DFT results

Compound & Space group & Case & Functional & Remark & Result & experimental value \\
\hline
HfSeO & - & ultrathin sheet, +0.5% biaxial strain in its plane & rVV10 & - & energy relative to the unstrained cell 0.895 meV/atom; mean in-plane stress, positive in tension 0.718 N/m & - \\
PbGeO4 & Cmmm & - & HSE06 & - & computed smallest direct gap 0.416 eV & - \\
MoNbSi6Ta & P2 & -1% strain applied along the [001] axis & PBEsol & - & lattice constant a 4.694 Å; lattice constant b 6.548 Å; lattice constant c 4.686 Å; density 7.132 g/cm³; mean distance to the nearest neighbour 2.551 Å; shortest distance from Si to its first shell of neighbours 2.536 Å & - \\
CdZnGe$_4$O$_{10}$ & Amm2, orthorhombic & - & r²SCAN & - & volume 11 Å³/atom & - \\
La$_5$Pb$_3$ & P6$_3$/mcm, hexagonal & - & r²SCAN & - & formation energy -0.8 eV/atom & formation enthalpy -577 kJ/mol, or -0.748 eV/atom (300 K, direct isoperibol calorimetry) \\
LiAlMnO$_4$ & Pnma, orthorhombic & - & r²SCAN & - & computed gap between filled and empty bands at the mesh's k-points, which can be wider than the band gap (0 if under 0.1 eV) 2.27 eV & - \\
MgZnO2 & R-3m & - & PBE & - & computed band gap 2.4 eV & MgZnO2 (alloy, P63mc): band gap 4.5 eV (film) \\
PbV2O6 & C2/m & - & PBE & - & computed smallest direct gap 2.063 eV & PbV2O6 (Pnma): band gap 2.6 eV \\
Hf$_3$ZrO$_8$ & Amm2, orthorhombic & - & HSEsol & - & computed smallest direct gap 6.023 eV & - \\
Cd3SiS & P3m1 & - & r²SCAN & - & density of states within about 0.2 eV of the Fermi level 0.394 states/eV per atom & - \\
Ga2PAs & P-4m2 & on the lattice of In2PAs & PET-OMAD-S+D3(BJ) (machine-learned potential) & - & bulk modulus 24 GPa & - \\
TiSn3S7Te & R3m & - & HSE06 & - & computed band gap 0.5 eV & - \\
WMo$_3$O$_{12}$ & Pm, monoclinic & - & rev-vdW-DF2 & doubtful: it includes the strain energy of another functional's geometry & formation energy -2.1 eV/atom & - \\
half-Heusler ScNiBi & F-43m & - & CHGNet 0.3.0 (machine-learned potential) & - & longitudinal speed of sound in a polycrystal 3.576 km/s; transverse speed of sound in a polycrystal 1.261 km/s; elastic Debye temperature 155.9 K & - \\
niobium oxytrichloride (NbOCl$_3$) & P4$_2$/mnm, tetragonal & -2.4% biaxial strain in the (001) plane & r²SCAN+D3(BJ) & - & energy relative to the unstrained cell 3.798 meV/atom; mean in-plane stress, positive in tension -0.987 GPa & - \\
Ni$_3$Al$_4$ & Cm, monoclinic & - & PBE & - & volume 13 Å³/atom & - \\
GeSnC$_2$ & R3m, rhombohedral & +1.6% uniaxial strain along [0001] & PET-OMat-S (machine-learned potential) & - & volume 15 Å³/atom & - \\
tetrataenite (FeNi) & - & - & MS2 & - & net magnetic moment 1.7 μB/atom & Fe0.5Ni0.5 (alloy, Fm-3m): saturation moment per atom 1.65 μB (magnetisation) \\
HfZrCuP & P21/m & - & PBE & - & density of states within about 0.2 eV of the Fermi level 0.656 states/eV per atom & - \\
CdMg$_3$O$_4$ & P3m1, trigonal & - & PET-OMat-S (machine-learned potential) & without LO-TO splitting & highest zone-center phonon frequency 614 cm-1 & - \\
cubic CaZrO3 & Pm-3m & - & TASK & - & mean electron effective mass 0.55 m_e & - \\
Au$_3$Ag$_2$Sn & C2/m, monoclinic & - & AM05 & - & density of states within about 0.2 eV of the Fermi level 0.230 states/eV per atom & - \\
Fe2Pt2PdNi & Cm & - & LDA & - & lattice constant a 8.147 Å; lattice constant b 3.762 Å; lattice constant c 5.213 Å; density 14.45 g/cm³; mean distance to the nearest neighbour 2.585 Å; β of the conventional cell 106.3 ° & - \\
macedonite (lead titanate) & - & -0.5% biaxial strain in the (110) plane & PBEsol & - & energy relative to the unstrained cell 0.511 meV/atom; mean in-plane stress, positive in tension -0.996 GPa & - \\
HfWSiGe & Pmmm & - & PBE & - & volume 17 Å³/atom & - \\
silicon carbide (SiC) & P-6m2, hexagonal & - & PBE & - & volume 9 Å³/atom & SiC (24-layer polytype, R3m): volume 10.37 Å³/atom (diffraction) \\
ZnO & F-43m & - & BLYP & without LO-TO splitting & highest zone-center phonon frequency 346 cm-1 & ZnO (P63mc): highest zone-centre phonon 552 cm⁻¹ (the silent B1 mode, at 10 K, by inelastic neutron scattering, on a single crystal) \\
CdHgTe2 & P-4m2 & +2% uniaxial strain along [100], other dimensions held & PBEsol & - & energy relative to the unstrained cell 2.443 meV/atom; uniaxial stress, positive in tension 1.236 GPa & - \\
VW$_4$Ge$_3$Si$_7$ & Cm, monoclinic & - & PET-OMat-S (machine-learned potential) & - & bulk modulus 191 GPa & - \\
potassium hexafluorotitanate (K$_2$TiF$_6$) & P-3m1, trigonal & - & PBEsol & - & lowest optical phonon at the zone centre (negative if imaginary) 39.63 cm⁻¹; mean electronic relative permittivity 2.330; long-wavelength refractive index (mean over directions) 1.526; birefringence (extraordinary less ordinary index) -0.017 & refractive index 1.475 (at 589 nm) \\
NiPdSi2 & Pmc21 & - & PBEsol & doubtful: it includes the strain energy of another functional's geometry & formation energy -0.6 eV/atom & - \\
Y$_3$Sc$_3$FeSb$_2$ & Amm2, orthorhombic & +2% uniaxial strain along [010], other dimensions held & PET-OMat-S (machine-learned potential) & - & energy relative to the unstrained cell 2.613 meV/atom; uniaxial stress, positive in tension 1.688 GPa & - \\